Rh7Ac3Li2 [#8] / DFT (r2SCAN) / heat of formation: -0.45 eV per atom
Ni in Al at 550 °C / our DFT code (LDA) / activation barrier for impurity exchange with a neighbouring vacancy: 1.02 eV / attempt frequency: 1.12 THz / overall activation energy for diffusion of solute atoms: 1.71 eV / log base 10 of the solute diffusivity in square centimeters per second: -12.75
PbPt2 [#227] / DFT (PBE) / heat of formation: -0.14 eV per atom
Ir2KB2 [#139] / r2SCAN+rVV10 / ρ: 8.27 g/cm^3 / cohesive energy (E_coh): 6.02 eV per atom / DOS at the Fermi level: 0.24 per eV per atom
Ag(100)|MgO|NiO|MnO / VASP (PBE+U) / WF: 2.97 eV / ordering energy: 48.9 meV / interfacial work of separation: 0.378 J m-2
SnP2S6 [#146] / hybrid DFT (HSE06) / computed direct gap Eg^dir: 2.22 eV
CO on Zn in MgO(001) at +2% strain / PBE-D3 / distance to the site: 2.38 angstrom / shift of the vacuum level: -0.046 eV
AlGaCu [#166] / DFT (r2SCAN) / net magnetic moment μ: 0.00 μB/atom
PtCa3 [#62] / DFT (r2SCAN) / ρ: 4.31 g/cm^3 / decomposition energy (negative if stable): 5 meV atom⁻¹ / cohesive energy (E_coh): 3.62 eV per atom / DOS at the Fermi level: 0.56 per eV per atom
lanthanum platinum borocarbide (LaPt2B2C) [#139] / DFT (r2SCAN) / computed E_gap: 0.00 eV [measured: band gap = 0 eV (LuNi2B2C type, a metal, no gap)]
PtRuHo2 [#123] / DFT (r2SCAN) / mean atomic volume: 19.8 A^3/atom
AuBaGe [#194] / DFT (r2SCAN) / heat of formation: -0.72 eV per atom
BiCsO2 [#15] / DFT (r2SCAN) / ρ: 6.32 g/cm^3 / decomposition energy (negative if stable): -16 meV atom⁻¹ / cohesive energy (E_coh): 3.62 eV per atom
Pb4Hf9C6(0001) surface [#166] / r2SCAN+rVV10 / E_surf: 0.42 J m-2
AlInMgO4 [#12] / DFT (r2SCAN) / net magnetic moment μ: 0.00 μB/atom
rock salt strontium sulphide / DFT (r2SCAN) / mean atomic volume: 27.6 A^3/atom [measured: volume = 27.14 Å³/atom (diffraction)]
cubic lanthanum dihydride / DFT (PBE) / ρ: 5.16 g/cm^3 / decomposition energy (negative if stable): -15 meV atom⁻¹ / cohesive energy (E_coh): 3.55 eV per atom / DOS at the Fermi level: 0.33 per eV per atom [measured: density = 5.14 g/cm³ (fcc)]
TiPbO4 [#13] / hybrid DFT (HSE06) / computed E_gap: 3.04 eV
BaLi2Ge [#59] / DFT (PBE) / heat of formation: -0.41 eV per atom
Be4Sr3N4Te [#125] / DFT (r2SCAN) / heat of formation: -1.33 eV per atom
Cd2Ni7B7 [#74] / DFT (r2SCAN) / heat of formation: -0.19 eV per atom
WS2: monolayer WS2 with 1 O and 2 H added, and 2 W removed, structure 4e6fdf / DFT (r2SCAN) / total energy change from the initial state: -1.82 eV
RhGaCl6 [#212] / DFT (r2SCAN) / heat of formation: -1.09 eV per atom
HgHf [#123] / r2SCAN+rVV10 / mean atomic volume: 20.4 A^3/atom